compound	symmetry	system	theory	V/N [Å³/atom]	observed
Sn<sub>2</sub>Si<sub>3</sub>C<sub>4</sub>Ge	R3m	at 4.5 GPa	r2SCAN+SOC	14.1	-
MgZnSi2Sb3P	P1	-1.6% uniaxial strain along [001]	DFT-HSE06	26.1	-
Ga4AlSb3As2	Imm2	-	DFT-PBEsol	26.2	-
BaHfV<sub>2</sub>O<sub>8</sub>	P-3m1	-	PBEsol+U	16.4	-
Zr4Te3Se	C2	-	PET-OMat-S (machine-learned potential)	23.3	-
BaRh<sub>2</sub>Cd	R-3m	-	DFT (LDA)	24.1	-
Ga<sub>3</sub>AlP<sub>2</sub>Sb<sub>2</sub>	P3m1	-	DFT-PBEsol	24.3	-
Sr2RhZn	R3m	-	DFT (LDA)	29.3	-
RhAl<sub>5</sub>	I4/mcm	-	DFT-PBEsol	16.3	-
K<sub>2</sub>HgSnSe<sub>4</sub>	I-42m	under biaxial strain of -3% in the (001) plane	DFT-r2SCAN	27.6	unstrained K2HgSnSe4 (I-42m): volume 28.27 Å³/atom (diffraction)
Ca2GaSi	Amm2	-	optB88-vdW	24.7	-
LuInO<sub>3</sub>	Imma	-	DFT-PBEsol	13.1	-
In3BAsSb3	R3m	-	DFT-r2SCAN	29.2	-
Mg3IrNi2In3	P-62m	-	optPBE-vdW	17.8	-
Te<sub>3</sub>SeO<sub>8</sub>	C2	at 8 GPa	optB86b-vdW	12.7	Te3SeO8 (P-1) at ambient pressure: volume 14.64 Å³/atom (diffraction)
HfAg<sub>2</sub>	P6/mmm	-	N12	18.1	-
fluorite-type NiSi<sub>2</sub>	-	under biaxial strain of +1.5% in the (110) plane	optPBE-vdW	13.9	unstrained NiSi2 (Fm-3m): volume 13.17 Å³/atom (diffraction)
YTi<sub>2</sub>Al<sub>4</sub>	I4/mmm	-	TPSS	18.2	-
Sr<sub>2</sub>SF<sub>2</sub>	I4/mmm	-	DFT-PBEsol	19.0	-
MgRhAgGa	F-43m	-	optB88-vdW	15.8	-
NiGaAl	F-43m	-	SevenNet-0 (machine-learned potential)	15.0	-
CaTi2O4-type MgAl<sub>2</sub>O<sub>4</sub>	-	-	DFT-HSE06	8.5	MgAl2O4 (Fd-3m): volume 9.42 Å³/atom (diffraction)
Mo3WSSe7	Pm	-	r2SCAN+rVV10	20.3	-
zinc-blende BAs	-	-	vdW-DF3-opt2	13.9	volume 13.63 Å³/atom (diffraction)
GaNbO<sub>4</sub>	Pnc2	-	PET-OMAD-S (machine-learned potential)	10.6	GaNbO4 (C2): volume 12.59 Å³/atom (diffraction)
PbS<sub>2</sub>	Fd-3m	-	optPBE-vdW	27.3	-
CaIn<sub>2</sub>Bi	C2/m	-	PET-OMat-S (machine-learned potential)	29.0	-
TiMo<sub>2</sub>B<sub>4</sub>	Immm	-	PET-OMAD-S (machine-learned potential)	9.4	-
TiRh2Zn	Fm-3m	-	DFT-HSE06	13.7	-
Sr<sub>4</sub>Te<sub>2</sub>BrCl<sub>3</sub>	Cm	-	r2SCAN+rVV10	32.4	-
Hf<sub>2</sub>NiSi<sub>2</sub>	Immm	-	DFT-PBEsol	15.2	-
KNaHfF6	P312	-	MS1	17.7	-